Simulation summary

According to G0W0 from r2SCAN, Li<sub>2</sub>O<sub>6</sub>SnTe (#34) (atoms: as cut) has a one-shot GW band gap of 5.12 eV. Experimentally, it has a band gap of 4.0 eV.

According to G0W0 from r2SCAN, Ba<sub>2</sub>O<sub>7</sub>Sr<sub>2</sub> (#83) has a one-shot GW band gap of 5.09 eV.